Calculated properties

Compound & Space group & System & Functional & Remark & Result & experiment \\
\hline
In2Ga4Se3S3 & Cm & - & r2SCAN+D3(BJ) & - & directionally averaged hole effective mass (harmonic mean) 0.375 m_e & - \\
Sn$_{2}$GeSe$_{6}$ & #12 & nanosheet, 1-layer & PBE+D3(BJ) & - & mean distance to the closest neighbouring atom 2.645 Å; thickness excluding van der Waals radii 3.252 Å; lattice parameter a 3.752 Å; unit-cell parameter b 19.50 Å & - \\
B1 lead(II) selenide & - & (110) surface plane, 8.8 Å thick film & r²SCAN & - & surface formation energy 0.3 J/m2 & - \\
WMoPt3Al7 & P312 & Ga substituting for Pt (site 2 of 3), 16.7% Ga & rev-vdW-DF2 & - & electronic DOS in a window of about ±0.4 eV centered on the Fermi energy 0.480 states/eV per atom & - \\
FeCoB2 & Amm2 & (010) surface, 8.6 Å film & GGA-PBE & - & work function Φ 4.8 eV & - \\
quartz (silicon dioxide) & #154 & - & MS2 & doubtful: it includes the strain energy of another functional's geometry & formation enthalpy -2.9 eV per atom & formation enthalpy -910.7 kJ/mol (low quartz (α), 298 K) \\
Hf2Si2SeS & P4mm & Cl substituting for S, 1 in 4 & GGA-PBE & - & lattice parameter a 3.546 Å; unit cell dimension c 8.524 Å; avg. dopant–NN distance (4 neighbors) 2.744 Å; ΔV$_{atom}$/V$_{atom}$ 1.554 % & - \\
HfTaV$_{4}$ & #216 & - & GGA-PBE & doubtful & electronic DOS in a window of about ±0.4 eV centered on the Fermi energy 1.493 states/eV per atom & - \\
Al$_{2}$NP & #166 & neutral Al vacancy defect (VAl), 28 atoms per supercell, pure elements as reference & MACE-MPA-0 (machine-learned potential) & - & formation energy -0.8 eV & - \\
NiRu$_{3}$GeSi & #31 & - & r²SCAN & - & formation enthalpy -0.2 eV per atom & - \\
zirconium ditelluride & #164 & nanosheet, 4-layer-thick film & LDA & - & electronic DOS in a window of about ±0.2 eV centered on the Fermi energy 0.344 states/eV per atom & - \\
IrSi$_{2}$ & #225 & neutral N interstitial (N$_{\mathrm{i}}$), supercell of 48 atoms & optB88-vdW & - & electronic DOS in a window of about ±0.4 eV centered on the Fermi energy 0.349 states/eV per atom & - \\
Pb$_{2}$Sb$_{3}$AsO$_{12}$ & #149 & - & r²SCAN & doubtful: it includes the strain energy of another functional's geometry & PbAs$_{2}$O$_{6}$–PbSb$_{2}$O$_{6}$ mixing energy (P$\bar{3}$1m endmembers as reference) 16.89 meV per atom & - \\
WMoSe2Te2 & P3m1 & Bi substituting for Te (site 3 of 4), 1 in 12 & PET-OMat-S (machine-learned potential) & doubtful: it includes the strain energy of another functional's geometry & ΔE$_{sub}$ 1.2 eV & - \\
CdGeSe$_{3}$ & #160 & nanosheet, 1-layer & rVV10 & - & mean distance to the closest neighbouring atom 2.693 Å; thickness excluding van der Waals radii 6.718 Å; lattice parameter a 3.819 Å & - \\
Zn2BVAs4 & I-4 & (100) surface, 5.3 Å film & GGA-PBEsol & - & calculated minimum vertical band gap 0.372 eV & - \\
Te$_{2}$S & #5 & Te-site P (PTe), 1/16 substitution & GGA-PBEsol & - & ΔE$_{sub}$ 0.4 eV & - \\
FeCoPtNi & #47 & Ni-site Al (AlNi), Al doping level: 25% & GGA-PBEsol & - & lattice parameter a 3.608 Å; unit-cell parameter b 3.566 Å; unit cell dimension c 3.758 Å; avg. dopant–NN distance (12 neighbors) 2.607 Å; ΔV$_{atom}$/V$_{atom}$ 1.500 % & - \\
CrTiHfN$_{3}$ & #44 & (010) surface plane, 4.3 Å thick film & vdW-DF-cx & - & total magnetic moment per atom 0.5 μ_B/atom & - \\
PbSiGe$_{2}$ & #160 & Pb-site Sn (SnPb), 1/7 substitution & SCAN & - & electronic DOS in a window of about ±0.4 eV centered on the Fermi energy 0.128 states/eV per atom & - \\
rock-salt NaF & Fm-3m & - & GGA-PBEsol & - & V/N 12 Å^3/atom & volume 12.49 Å³/atom (341 K, diffraction) \\
ordered In$_{0.75}$Al$_{0.25}$P & #156 & (11$\bar{2}$0) surface plane, 6.1 Å thick film & GGA-PBEsol & - & ionization potential 5.6 eV & - \\
CuBS$_{2}$ & #122 & (110) surface plane, 3.5 Å thick film & GGA-PBEsol & - & surface formation energy 0.3 J/m2 & - \\
InGa$_{2}$Se$_{2}$S & #8 & nanosheet, 1-layer & GGA-PBE & doubtful & EA 3.8 eV & - \\
ordered Ge$_{0.75}$Si$_{0.25}$ & #12 & (100) surface plane, 6.5 Å layer with hydrogen surface passivation & r²SCAN & - & EA 3.4 eV & - \\
PdNi & #59 & - & GGA-PBE & - & electronic DOS in a window of about ±0.2 eV centered on the Fermi energy 1.607 states/eV per atom; spin polarisation of the electronic states near the Fermi level -80.08 %; arithmetic mean of the Voigt and Reuss shear moduli 59.22 GPa; modulus of elasticity (Hill average) 159.7 GPa; maximum site-projected spin moment 0.812 μ_B; Voigt-Reuss-Hill Poisson ratio ν$_{VRH}$ 0.348 & - \\
3R-WS2 & R3m & - & r2SCAN+D3(BJ) & - & calculated minimum vertical band gap 1.976 eV & smallest direct gap 2.06 eV (3R, 77 K, A exciton transition energy, exciton binding not added) \\
nickel subsulphide & - & (10$\bar{1}$1)-oriented film, thickness ≈ 12 Å & r2SCAN+rVV10 & - & work function Φ 4.7 eV & - \\
γ-TiCu & P4/nmm & (001) surface, 11.8 Å film & r²SCAN & - & electronic DOS in a window of about ±0.2 eV centered on the Fermi energy 1.030 states/eV per atom & - \\
ordered Sn$_{0.5}$Ge$_{0.25}$Si$_{0.25}$O$_{2}$ & #35 & (100) surface plane, 9.6 Å thick film & SCAN & - & EA 6.1 eV & - \\
ordered GeS$_{0.25}$Se$_{0.25}$Te$_{0.5}$ & #6 & Se-site As (AsSe), 1/4 substitution & optB88-vdW & doubtful: it includes the strain energy of another functional's geometry & ΔE$_{sub}$ 0.9 eV & - \\
In$_{3}$Se$_{2}$S & #8 & nanosheet, 1-layer & PET-OMat-S (machine-learned potential) & doubtful: it includes the strain energy of another functional's geometry & formation enthalpy -0.5 eV per atom & - \\